Computed values

DFT (r2SCAN) predicts that the Cd1 Sb2 (1 0 0) surface (Pna2₁, orthorhombic) (5.7-Å-thick slab) has an ionization energy of 4.8 eV.
DFT-PBE predicts that the Al6 Co1 Ir5 (0 1 0) surface (Cmmm, orthorhombic) (12.7-Å-thick slab) has a density of states within about 0.2 eV of the Fermi level of 0.326 states/eV per atom, a spin polarisation near the Fermi level of -1.53 % and a largest spin moment on one atom of 0.236 μB.
PET-OMat-S (machine-learned potential) predicts that a sheet of ScGe2SbS5 (P3m1) (1 layer) (remark: doubtful: it includes the strain energy of another functional's geometry) has an energy of formation of -0.7 eV/atom.
DFT-PBEsol gives the zincblende CuBr (1 1 0) surface (7.9-Å-thick slab) (remark: doubtful: the cells may differ in a second way, such as a distortion that only some of them made, so their differences needn't come from the stated change) an electron affinity of 4.2 eV.
DFT-PBEsol gives the Se1 Te1 (1 1 0) surface (P4/mmm, tetragonal) (8.6-Å-thick slab) (remark: doubtful) a density of states within about 0.2 eV of the Fermi level of 0.654 states/eV per atom.
In the lab, bulk ZnTe (F-43m) shows a band gap of 2.39 eV (2 K). HSE06@PBE predicts that the cubic ZnTe (1 1 0) surface (6.6-Å-thick slab) has a calculated smallest direct gap of 2.557 eV.
optB88-vdW predicts that SrPd2As2 (I4/mmm) has an energy of formation of -0.7 eV/atom.
DFT-PBEsol predicts that a neutral vacant carbon site (next to 2 Hf and 4 Ti) in C2 Hf3 N4 Ti3 (Cm, monoclinic) (36-atom host supercell) has a density of states within about 0.4 eV of the Fermi level of 0.321 states/eV per atom.
DFT-PBE gives Mo1 Ti1 (Cmmm, orthorhombic) a lattice constant a of 3.177 Å, a lattice constant b of 4.664 Å, a lattice constant c of 4.308 Å, a density of 7.483 g/cm³, a mean distance to the nearest neighbour of 2.676 Å and a shortest distance between two atoms of 2.676 Å.
DFT (r2SCAN) predicts that La1 P2 Pd2 (Fmmm, orthorhombic) has a density of states within about 0.4 eV of the Fermi level of 0.293 states/eV per atom.
DFT-PBE predicts that a neutral indium-on-potassium antisite in In1 K1 S2 (R-3m, rhombohedral) (28-atom host supercell) has a mean outward shift of the defect site's first shell of neighbours of -0.013 Å and a largest shift of a host atom of 0.030 Å.
DFT (LDA) gives Ga1 In1 S1 Se1 (R3m, rhombohedral) a hole mass (harmonic mean over directions) of 0.170 m_e, a shear modulus (Hill average) of 19.91 GPa, a Young's modulus (Hill average) of 49.77 GPa, an elastic constant C11 of 92.06 GPa and an elastic constant C12 of 27.44 GPa.
PBE+D3 predicts that the (11-20) surface of InAlPAs (P3m1) (6.1 Å film) has an electron affinity of 4.6 eV.
DFT-PBE gives the Cr1 Si2 (1 1 0) surface (I4/mmm, tetragonal) (13.1-Å-thick slab) (remark: doubtful) a density of states within about 0.2 eV of the Fermi level of 0.580 states/eV per atom.
DFT-PBE gives the Mo1 Ta1 W1 (0 1 0) surface (Fmm2, orthorhombic) (9.2-Å-thick slab) a density of states within about 0.2 eV of the Fermi level of 0.733 states/eV per atom.
DFT (r2SCAN) gives the Hg5 Se4 Te1 (1 0 0) surface (I-4m2, tetragonal) (6.6-Å-thick slab) a mean distance to the nearest neighbour of 2.653 Å, a distance between the film's outermost nuclei of 5.055 Å and a shortest distance between two atoms of 2.621 Å.